| crystal | symmetry | system | functional | melting point [K] | measured |
|---|---|---|---|---|---|
| rock-salt SrSe | Fm-3m | at 1 GPa | r²SCAN | 2695 | SrSe (Fm-3m) at ambient pressure: melting point 1873 K (phase diagram) |
| Ge | - | - | r²SCAN | 1350 | melting point 1211 K (CRC Handbook value) |
| rock-salt RbCl | - | under 3 GPa | r²SCAN | 1118 | RbCl (Fm-3m) at ambient pressure: melting point 715 °C |
| rhombohedral Sb | No. 166 | - | GGA-PBEsol | 754.2 | melting point 630.5 °C (alpha (grey), rhombohedral) |
| PbFBr | P4/nmm | - | r²SCAN | 732.5 | melting point 834 K (PbFCl type) |
| galena (PbS) | Fm-3m | - | r²SCAN | 1321 | melting point 1118 °C |
| wurtzite ZnS | No. 186 | - | r²SCAN | 1843 | ZnS (phase not stated): melting point 1850 °C |
| rock-salt BaS | Fm-3m | at 3 GPa | r²SCAN | 2661 | BaS (Fm-3m) at ambient pressure: melting point 2500 K (CRC Handbook value) |
| orthorhombic InBr | No. 63 | under 3 GPa | r²SCAN | 609.7 | InBr (Cmcm) at ambient pressure: melting point 558 K |